Calculated properties

Within revPBE, rhombohedral AsBInSb (R3m, rhombohedral) is found to have a volume of 22 Å³/atom. wurtzite magnesium telluride (P6$_3$mc, hexagonal) was studied in GGA-PBE, where its static permittivity equals 8. When it is measured, the static permittivity is 6.1 (β, wurtzite). hexagonal ordered Mg$_{0.5}$Zn$_{0.5}$ (P$\bar{6}$m2, hexagonal) was studied in PET-OMAD-S (machine-learned potential), where its energy of formation equals 0.0 eV/atom. Measurements on MgZn (phase not stated) find a formation enthalpy of -4 kcal/mol (298 K). rock-salt InN (Fm-3m) was studied in GGA-PBEsol (remark: doubtful), where its density of states within about 0.2 eV of the Fermi level equals 0.023 states/eV per atom. LiCl (P63mc) was studied in GW (G₀W₀@PBE), where its theoretical smallest direct gap equals 8.829 eV. Experimentally, LiCl (NaCl structure, Fm-3m) has a band gap of 9.5 eV (approximate value). Within LAK, monoclinic Bi$_4$Cs$_4$NiPd (C2/m, monoclinic) (remark: doubtful: it includes the strain energy of another functional's geometry) is found to have an energy of formation of -0.4 eV/atom. Within GGA-PBEsol, HfNbO₄ (No. 115) is found to have a density of states within about 0.2 eV of the Fermi level of 0.647 states/eV per atom. Within PBE+D3(BJ), hexagonal S$_2$Se$_2$VW (P$\bar{6}$m2, hexagonal) is found to have a net moment of 0.1 μB/atom. Within r²SCAN, tetragonal FePt$_3$ (P4/mmm, tetragonal) (remark: doubtful: it includes the strain energy of another functional's geometry) is found to have an energy of formation of -0.3 eV/atom. When FePt3 (Pm-3m) is measured, the formation enthalpy is -0.214 eV per atom (give or take 0.024). Cr3P (I-4) (+1% biaxial strain in the (001) plane) was studied in LDA (remark: doubtful: the average over energy may be far from the value at the Fermi level itself, and can even change the other way), where its density of states within about 0.4 eV of the Fermi level equals 1.027 states/eV per atom. 3R-molybdenum diselenide was studied in LDA, where its theoretical band gap equals 0.7 eV. In the lab, MoSe2 (3-layer polytype, R3m) shows an optical gap of 1.4 eV (nanostructure, 2 layers, 4 K, photoluminescence). Within GGA-PBEsol, W3MoO12 (P4mm) (+2% biaxial strain in the (001) plane, other dimensions held) (remark: doubtful) is found to have an energy relative to the unstrained cell of 17.25 meV/atom.